DFT (r2SCAN) predicts that S substituting for N (site 3 of 4) in HfTi6N7 (I4/mmm) (7.14% S) has a D(E) averaged from about 0.4 eV below to about 0.4 eV above E<sub>F</sub> of 0.375 states/eV per atom.
DFT (PBE) predicts that an indium-on-magnesium substitution (site 1 of 4) in Mg<sub>6</sub>CuSn (No. 38) (In doping level: 16.7%) (remark: doubtful) has a ΔV<sub>atom</sub>/V<sub>atom</sub> of 1.639 %.
DFT (PBE) gives the (111) surface of fluorite-type CoSi2 (Fm-3m) (12.3 Å film) a vacuum work function of 5.01 eV. When CoSi2 (Fm-3m) is measured, the work function is 4.77 eV (photoemission in ultrahigh vacuum).
DFT (PBEsol) predicts that an antimony-on-lead substitution in PbCdS<sub>2</sub> (No. 166) (1 in every 7 substituted) has a cell parameter a of 3.994 Å, a c of 19.49 Å, a mean dopant–neighbour distance over the 6 closest atoms of 2.799 Å and a ΔV<sub>atom</sub>/V<sub>atom</sub> of -0.556 %.
DFT (r2SCAN) gives a 2D form of ordered MoTe<sub>1.75</sub>Se<sub>0.25</sub> (remark: doubtful: the cell and its end members may not have kept one structure) a mixing enthalpy ΔH<sub>mix</sub> with respect to MoSe<sub>2</sub> and MoTe<sub>2</sub> in the same 2D structure of 5.505 meV per atom.
DFT-LDA predicts that BaPtSi (No. 198) has a D(E) averaged from about 0.4 eV below to about 0.4 eV above E<sub>F</sub> of 0.278 states/eV per atom.
optB88-vdW gives a titanium-on-hafnium substitution (next to 1 C and 5 N) in Hf<sub>2</sub>ZrCN<sub>2</sub> (No. 107) (Ti doping level: 25%) a D(E) averaged from about 0.4 eV below to about 0.4 eV above E<sub>F</sub> of 0.297 states/eV per atom.
HSE06@PBE gives a 2D form of Ge<sub>2</sub>BiSb<sub>3</sub>Te<sub>8</sub> (No. 6) (1 layer thick) (remark: doubtful) an ionization energy of 4.66 eV.
r2SCAN+rVV10 gives ordered Sn<sub>0.5</sub>Si<sub>0.375</sub>Ge<sub>0.125</sub>O<sub>2</sub> (No. 44) a hole effective mass (harmonic mean over directions) of 1.477 m_e.
HSE06@PBE predicts that a neutral tellurium-on-selenium antisite defect (site 1 of 2) in ordered MoS<sub>0.5</sub>SeTe<sub>0.5</sub> (No. 156) (simulation box of 24 atoms) has a calculated maximum gap around the Fermi energy of 0.969 eV and a calculated electronic gap between occupied and empty levels of 0.969 eV.
PET-OMAD-S (machine-learned potential) gives YIn<sub>2</sub>Ga<sub>3</sub>N<sub>6</sub> (No. 157) a cell volume per atom of 13.8 A^3/atom.
DFT (PBEsol) gives a gold-on-platinum substitution (site 1 of 2) in ordered W<sub>0.5</sub>Mo<sub>0.5</sub>Pt (No. 25) (Au doping level: 25%) a D(E) averaged from about 0.4 eV below to about 0.4 eV above E<sub>F</sub> of 0.661 states/eV per atom.
DFT (r2SCAN) predicts that the (100) face of TiCu (No. 62) (thickness t = 7.8 Å) (remark: doubtful: it includes the strain energy of another functional's geometry) has a surface energy of 1.94 J/m2.
DFT-LDA gives zinc blende Si<sub>0.5</sub>Ge<sub>0.5</sub> (No. 216) a bulk modulus K of 86 GPa.
RPBE predicts that a thin (100)-oriented layer of W<sub>2</sub>MoSi<sub>6</sub> (film thickness ca. 12 Å, Miller indices {112} in the underlying tetragonal lattice, As substitution at the outermost Si positions) has a D(E) averaged from about 0.2 eV below to about 0.2 eV above E<sub>F</sub> of 0.415 states/eV per atom.
DFT (PBE) predicts that a (010) film of SrCl2 (about 13 Å thick, with F for the outermost Cl) has a calculated band gap of 5.01 eV.
PBE+D3(BJ) gives a sheet of BiNbC2 (R3m) (2 layers) a cleaving energy of 0.58 J/m2.
DFT (PBEsol) predicts that the (100) face of LaSi<sub>2</sub>NbO<sub>8</sub> (No. 119) (thickness t = 10.3 Å) has a surface energy of 0.45 J/m2.
RPBE predicts that S substituting for N (next to 1 Ga and 3 In) in InGaN2 (R3m) (25% S) (remark: doubtful: the moment doesn't fit the electron count, so bands are partly filled on this k-mesh) has a calculated electronic gap between occupied and empty levels of 0.000 eV.
DFT (PBEsol) gives the (11-20) face of hexagonal CdTe (thickness t = 4.7 Å) an ionization energy of 5.63 eV. When CdTe (F-43m) is measured, the ionisation energy is 5.7 eV.
DFT (PBE) gives the (110) face of zinc blende AlP (thickness t = 7.7 Å) a conduction band minimum below the vacuum level of 4.25 eV.
PET-OMat-S (machine-learned potential) predicts that the (001) face of Ta<sub>2</sub>NbC<sub>3</sub> (No. 71) (thickness t = 9.5 Å) has a surface energy of 2.91 J/m2.
DFT-LDA predicts that the (11-20) face of LaYO<sub>3</sub> (No. 164) (thickness t = 5.6 Å) has a mean distance to the closest neighbouring atom of 2.211 Å, a slab thickness between the outermost nuclei of 4.029 Å and a closest atom–atom distance of 2.067 Å.
DFT (PBE) predicts that a thin (10-10)-oriented layer of TaW<sub>2</sub> (around 8 Å thick, {211} surface in the parent cubic setting, substitutional Mo on the outermost W sites) has a vacuum work function of 4.03 eV.
PW91 gives Tl2VCS (P-6m2) a D(E) averaged from about 0.2 eV below to about 0.2 eV above E<sub>F</sub> of 0.538 states/eV per atom and a degree of spin polarisation around E<sub>F</sub> of 67.59 %.
PBE+D3(BJ) gives a 2D form of CdTiCl<sub>6</sub> (No. 5) (1 layer thick) a formation energy per atom of -1.39 eV atom⁻¹.
SevenNet-l3i5 (machine-learned potential) predicts that ordered Rb<sub>0.5</sub>K<sub>0.5</sub>Br (No. 123) has a shear modulus (VRH average) of 6.19 GPa, an E<sub>Hill</sub> of 16.29 GPa, a C<sub>11</sub> of 35.54 GPa, a C<sub>12</sub> of 4.20 GPa, a C<sub>13</sub> of 4.55 GPa and a C<sub>33</sub> of 35.89 GPa.
AM05 predicts that a neutral interstitial lithium atom in Se (No. 152) (27-atom host supercell, chemical potentials taken from the elemental phases) (remark: doubtful: it includes the strain energy of another functional's geometry) has an E<sub>form</sub> of -0.21 eV.
DFT-LDA gives the (10-10) face of WN (No. 186) (thickness t = 10.1 Å) a vacuum work function of 5.24 eV. Experimentally, WN (phase not stated) has a work function of 5 eV.
DFT (r2SCAN) predicts that the (100) face of TiFeB<sub>2</sub> (No. 31) (thickness t = 6.0 Å) (remark: not the ground state; doubtful) has a vacuum work function of 4.27 eV.
DFT (PBEsol) predicts that CaF2-type NiSi<sub>2</sub> has a cell parameter a of 5.391 Å. Experimentally, it has a = 5.41 Å (C1 (CaF2 type)).
mBJ gives Sc6AlGa3N10 (Amm2) an electron band mass of 0.40 m_e.